Computed values

DFT-PBE predicts that LiBS2 [I-42d] has a shear modulus of 39 GPa and a Young's modulus of 99 GPa.
r2SCAN+D4 gives C8H10O2S2 [P1] a volume of 10.4 Å³/atom.
DFT-HSE06 predicts that BaPa2O6 [P4/mmm, no. 123] has a calculated least direct gap of 4.92 eV.
r2SCAN+rVV10 gives ilmenite silver antimonate a formation energy of -1.17 eV/atom.
DFT-PBE predicts that Zn2NBr [Pnma, no. 62] has a calculated band gap of 1.99 eV. Experiment gives Zn2NBr (Pna21) a band gap of 3.28 eV.
DFT-r2SCAN predicts that NiAs-type chromium antimonide has a density of 6.91 g/cm³, an energy above competing phases of -86 meV/atom, a cohesive energy of 3.16 eV/atom and a states at Fermi level of 0.41 per eV per atom. Measurements on CrSb (P63/mmc) find a density of 7.11 g/cm³.
r2SCAN+rVV10 gives AgAuBr4 [I4/mcm, no. 140] a magnetic moment of 0.00 μB/atom.
r2SCAN+rVV10 gives potassium lanthanum sulfide (KLaS2) [R-3m, no. 166] a formation energy of -2.21 eV/atom.
DFT-PBEsol predicts that Ta2ReTc [Fm-3m] has a calculated band gap of 0.00 eV.
DFT-r2SCAN predicts that YMnCo4 [Cmmm, no. 65] has a largest atomic moment of 3.62 μB, a magnetisation of 1.31 T, a size of the spin polarisation at Fermi level of 58 % and a lead of parallel spins over the best other order of 93 meV per magnetic atom.
HSEsol predicts that Fr2TlScCl6 [P21/c] has a calculated band gap of 4.72 eV.
DFT-PBE gives GdV2B6 [P6/mmm] a largest atomic moment of 6.87 μB, a magnetisation of 0.00 T, a size of the spin polarisation at Fermi level of 0.0 % and a lead of parallel spins over the best other order of -1 meV per magnetic atom.